First-principles data

formula, space group, case, experiment, theory, result
Li2ScInO4, "I-4m2, No. 119", -, -, r2SCAN meta-GGA, volume per atom 10.5 Å3/atom
Sc4Al3Ru, "Im-3m, No. 229", -, -, DFT (PBE), density of states within about 0.2 eV of the Fermi energy 0.601 states/eV per atom; G_VRH 56.30 GPa; Hill-averaged Young's modulus 140.6 GPa; C11 128.6 GPa; C12 75.69 GPa; C44 92.83 GPa
CuTa2P3F3, Cm, -, -, PBE+D3(BJ), ρ 6.522 g/cm3; mean NN distance 2.156 Å; lattice parameter along the a axis 13.33 Å; lattice parameter b 2.736 Å; lattice parameter c 8.738 Å; angle between the a and c axes of the conventional cell 113.2 degrees
CoNiCu, P3m1, -, -, PET-OMat-S (machine-learned potential), volume per atom 11.1 Å3/atom
Al4TeSeS2, P3m1, "+3% uniaxial strain along [11-20], other dimensions held", -, DFT-LDA, average electron effective mass 0.58 m_e
Hf4NbN5, I4/mmm, "+4.5% biaxial strain in the (001) plane, other dimensions held", -, DFT (PBEsol), mean NN distance 2.226 Å; minimum distance from N to its nearest neighbors 2.177 Å; maximum distance from N to its first-shell neighbors 2.336 Å
ThRh3, Pm-3m, -, volume = 17.82 Å³/atom (diffraction), DFT-LDA, volume per atom 16.5 Å3/atom
PbSrZrSnO6, "P4/mmm, No. 123", -, -, DFT (PBEsol), average electron effective mass 0.43 m_e